Computed values

According to PET-OMat-S+D3(BJ) (machine-learned potential), a neutral Ge-on-As antisite (Ge(As)) in a sheet of AsGeSe (24-atom supercell, elemental reference states) has a formation energy E_f of 0.71 eV.

According to SevenNet-0 (machine-learned potential), a substitutional Ru dopant (Ru(Pd)) in Pd (substitution level 1/27) has a ΔE_sub of 0.72 eV.

According to hybrid DFT (HSE06), the (11-20) AsBr2KSn2 surface in P-6m2 (thickness t = 4.2 Å) has an ionization potential (IP) of 4.83 eV.

As measured, the (110) surface of InP (F-43m) has a surface energy of 0.86 J/m² ((110) face, fracture surface energy). According to PBE+D3(BJ), the (110) InP surface (thickness t = 12.5 Å) has a γ_surf of 0.83 J/m^2.

At the DFT (r2SCAN) level, GeIn2O7Si in Cm shows a lattice constant a of 6.657 Å, a length of lattice vector b of 8.745 Å, a c of 4.838 Å, a crystal density of 5.341 g cm⁻³, an average distance from each atom to its closest neighbor of 1.757 Å and a mean nearest-neighbour (NN) distance of germanium for a coordination number of 4 of 1.746 Å.

At the DFT (r2SCAN) level, BaCaCu4O4 in I-4m2 shows a volume per atom of 15.0 Å³ per atom.

At the DFT (PBE) level, the (110) surface of Mn2NiZn in P4/mmm (4.1 Å film) shows a workfunction of 4.36 eV.

At the hybrid DFT (HSE06) level, a 2D sheet of InS shows an ionization potential (IP) of 6.95 eV.

According to DFT-LDA, the (0001) hcp Rh surface in P6_3/mmc (thickness t = 10.8 Å) has a D(E) averaged from about 0.2 eV below to about 0.2 eV above E_F of 1.578 states/eV per atom.

In experiments on CaCsF3 (Pm-3m), the bulk modulus is 50.9 GPa (from measured elastic constants). At the DFT (PBE) level, cubic perovskite CaCsF3 shows a bulk modulus B of 47 GPa.

According to DFT (PBEsol), the (100) AgHf2 surface in I4/mmm (thickness t = 8.0 Å) has a calculated band-gap energy of 0.00 eV.

When MgO (Fm-3m) is measured, the surface energy is 1.2 J/m² (single crystal, solid-vapour). At the rSCAN level, the (10-10) surface of h-MgO in P63/mmc (9.1 Å film) (remark: doubtful: it includes the strain energy of another functional's geometry) shows a γ_surf of 1.24 J/m^2.